DFT results

formula; symmetry; case; method; remark; result; experiment
cadmium nickel oxide CdNi2O4; Fd-3m; -; WC; doubtful: it includes the strain energy of another functional's geometry; heat of formation -0.94 eV per atom; -
Ti-Nb-Al compound TiNbAl6; C2/m; In(Al) defect (next to 8 Al, 1 Nb and 3 Ti), 1-in-18 replacement; PW91; doubtful: it includes the strain energy of another functional's geometry; substitution energy E_sub 0.84 eV; -
LaSO(110) slab; Cmce; film thickness 10.7 Å; GGA-PBEsol; -; ionization energy 3.54 eV; -
In4AlP3Sb2; R3m; -; PBE0; -; theoretical smallest valence-to-conduction band gap at the same k-point 0.674 eV; -
rutile MoO2; P42/mnm; (001) surface, 5.4 Å film; GGA-PBEsol; -; N(E) within ~0.2 eV of EF 0.283 states/eV per atom; -
NbW2; I4/mmm; (001) surface, 9.7 Å film; GGA-PBEsol; -; N(E) within ~0.2 eV of EF 1.607 states/eV per atom; -
InSb3Te6; -; P substituting for Te (site 5 of 6) in a sheet, 8.33% P; PBE+D4; doubtful; vacuum work function 4.95 eV; -
Al5InP3As3; Cm; Si(As) defect (site 2 of 2), 11.1% Si-doped; GGA-PBEsol; doubtful; "net spin magnetisation per cell 0.203 μ_B; max. atomic spin moment ms 0.022 μ_B"; -
HfTaSe4; C2/m; sheet, 1 layer; PBE+D3(BJ); -; vacuum work function 4.76 eV; -
indium aluminum gallium oxide InAlGa2O6; R3; -; PBE+D3(BJ); -; theoretical bandgap 2.28 eV; -
lead tin selenide Pb2SnSe3; Immm; (100) facet, film thickness 4.3 Å; r²SCAN+rVV10; -; E_vac − E_CBM 3.30 eV; -
sphalerite-type cadmium(II) telluride(110) slab; -; film thickness 4.6 Å; revPBE; -; ionization energy 5.27 eV; ionisation energy 5.78 eV ((110) face, photothreshold)
NiAs-type RhBi; -; -; SevenNet-l3i5 (machine-learned potential); -; mean atomic volume 21.7 A^3/atom; volume 20.55 Å³/atom (diffraction)
ordered PtGe0.5Si0.5; -; (100) surface slab, thickness ≈ 8 Å, indexed as {110} in the underlying tetragonal cell, Pd substituted for the outermost Ge; PW91; -; theoretical bandgap 0.00 eV; -
Ni-Co-Al compound NiCoAl; F-43m; (110) facet, film thickness 7.8 Å; GGA-PBE; -; total magnetic moment per atom 0.47 μ_B/atom; -
ordered Hf0.5Zr0.5Si; -; (100) surface slab, approximately 11 Å thick, indexed in the unit cell of the ordered structure; GGA-PBEsol; -; N(E) within ~0.2 eV of EF 0.503 states/eV per atom; -
beta-Si3N4; P63/m; (0001) surface, 4.4 Å film; GGA-PBEsol; -; E_vac − E_CBM 4.63 eV; Si3N4 (amorphous): electron affinity 2.1 eV
LiLaSnP2; Pmmm; neutral Sn vacancy, 30-atom cell, from the pure elements; GGA-PBEsol; -; E_form 0.11 eV; -
ordered Mg0.5Zn0.5O(11-20) slab; R-3m; film thickness 9.1 Å; PET-OMat-S (machine-learned potential); -; surface energy σ 1.69 J/m^2; -
FeYAsS(100) slab; P4/nmm; film thickness 4.4 Å; GGA-PBE; -; E_vac − E_CBM 5.01 eV; -
Ag-Au-Sn compound Ag2AuSn; P3m1; -; GGA-PBEsol; doubtful; N(E) within ~0.4 eV of EF 0.313 states/eV per atom; -
SnCdSSe; R3m; sheet, 2 layers; HSE06@PBE; doubtful; E_vac − E_CBM 4.46 eV; -
nickel zinc oxide Ni2ZnO4; I4_1/a; -; r²SCAN; doubtful: it includes the strain energy of another functional's geometry; heat of formation -1.27 eV per atom; -
2H-tungsten(IV) telluride; -; -; HSE06@PBE; -; theoretical bandgap 1.17 eV; WTe2 (1T'): band gap 0.06 eV (monolayer, film, epitaxial, approximate, spin-orbit gap, STS and ARPES)